Within PBEsol, orthorhombic cadmium metastannate (CdSnO3) in #62 is found to have a formation enthalpy of -1.51 eV atom⁻¹. monoclinic LiCsH4SO5 in #8 was studied in r2SCAN, where its calculated min. direct gap equals 5.411 eV. trigonal SnTiS3Se in #156 was studied in PBE+D3(BJ), where its compression modulus equals 39 GPa. Within PBEsol+D3(BJ), tetragonal copper tin oxide CuSn3O4 in #99 (+1.6% isotropic strain within the (001) plane) is found to have a density of electronic states g(E) within roughly 0.2 eV on either side of the Fermi level of 0.226 states/eV per atom. Within PBE, InGaAl2N4 in I-42m (+2.25% shear strain between [100] and [001]) is found to have an average nearest-neighbor distance of 1.953 Å, a minimum distance from Ga to its nearest neighbors of 1.964 Å and a maximum first-shell Ga–neighbour separation r_max of 1.980 Å. Within MACE-MPA-0 (machine-learned potential), cubic Ta-Os-Al compound TaOs2Al in #225 (same cell size and shape as VOs2Al) is found to have a lowest ω_opt(Γ) (< 0 if imaginary) of 212.2 cm⁻¹. Within r2SCAN, rhombohedral nickel monoaluminide (NiAl) in #166 is found to have a lowest ω_opt(Γ) (< 0 if imaginary) of 199.3 cm⁻¹. Within PBEsol, YScN2 in C2/m (+2% biaxial strain in the (001) plane) is found to have a maximum first-shell N–neighbour separation r_max of 2.440 Å and a strain perpendicular to the (001) plane of -0.964 %. hexagonal lithium platinum boride LiPt3B in #191 was studied in PET-OMat-S (machine-learned potential), where its elastic stiffness c11 equals 258.9 GPa, its elastic stiffness c12 equals 123.0 GPa, its elastic stiffness c13 equals 80.84 GPa, its elastic stiffness c33 equals 394.2 GPa and its elastic stiffness c44 equals -17.11 GPa. cubic Nb-Al compound NbAl2 in #225 was studied in r2SCAN, where its cell volume per atom equals 20.1 Å³/atom. Within LAK, T-lanthanum cuprate in #139 (+3.6% isotropic strain within the (110) plane) is found to have a calculated VBM–CBM gap of 0.00 eV. Within r2SCAN, monoclinic Na-Zn-Sn compound Na6ZnSn2 in #12 is found to have a minimum distance from Zn to its nearest neighbors of 2.561 Å and a maximum first-shell Zn–neighbour separation r_max of 2.561 Å. Within PBEsol, monoclinic Al2Ga3P4As in #8 (uniaxial strain ∥ [001]: +2%) is found to have an a-axis length of 12.91 Å, a length of lattice vector b of 3.873 Å, a c of 9.704 Å, a D_calc of 3.656 g/cm^3, an average nearest-neighbor distance of 2.373 Å and a minimum distance from P to its nearest neighbors of 2.357 Å. trigonal MoTaSe3Te in #156 was studied in PBE+D3(BJ), where its formation enthalpy equals -0.58 eV atom⁻¹. Within PET-OMAD-S (machine-learned potential), monoclinic Ru-Cu-Al compound Ru2CuAl6 in #12 (pressurized to 5 GPa) is found to have a cell volume per atom of 13.3 Å³/atom. tetragonal lanthanum iron aluminum oxide La2FeAlO6 in #123 was studied in RPBE, where its net magnetization equals 0.25 μ_B/atom. A two-dimensional crystal of Sc2SeTe2 (-2.4% in-plane uniaxial strain perpendicular to the shortest lattice vector) was studied in HSE06, where its calculated VBM–CBM gap equals 1.09 eV. Within PBE, Mg5ZnO6 in C2/m (+0.75% biaxial strain in the (010) plane) is found to have a strain-induced change in total energy of 1.048 meV per atom and an average in-plane stress (tensile positive) of 2.578 GPa. PtCu5Al2 in R-3m (at 2 GPa) was studied in PBE, where its density of electronic states g(E) within roughly 0.2 eV on either side of the Fermi level equals 0.267 states/eV per atom. Within PBE, tetragonal tantalum vanadium oxide Ta3VO10 in #81 (remark: doubtful) is found to have an electron effective mass m* of 0.76 m_0. Within MACE-MPA-0 (machine-learned potential), rhombohedral manganese orthotellurate (Mn3TeO6) in #148 (+1% isotropic strain within the (0001) plane) (remark: not the ground state) is found to have a cell volume per atom of 12.9 Å³/atom. In experiments on unstrained Mn3TeO6 (R-3), the volume is 12.11 Å³/atom (293 K, diffraction). orthorhombic Li-Eu-Pt compound Li4EuPt in #51 was studied in PBE+U, where its a-axis length equals 6.623 Å, its length of lattice vector b equals 4.725 Å and its c equals 7.949 Å. monoclinic Fe-Pt-Ni compound FePt3Ni2 in #10 was studied in PET-OMat-S (machine-learned potential), where its G_Hill equals 99.60 GPa, its polycrystalline Young's modulus (Hill) equals 248.1 GPa, its Poisson's ratio (Voigt–Reuss–Hill average) equals 0.246, its polycrystalline longitudinal sound velocity equals 4.314 km s⁻¹, its polycrystalline transverse sound velocity equals 2.505 km s⁻¹ and its Debye temperature ΘD from the average sound velocity equals 349.9 K. tetragonal Fe-Co-Ni compound Fe2CoNi in #99 (uniaxial strain ∥ [110]: +1.5%) was studied in PET-OMat-S (machine-learned potential), where its strain-induced change in total energy equals 1.864 meV per atom and its applied uniaxial stress (σ > 0 for tension) equals 3.536 GPa.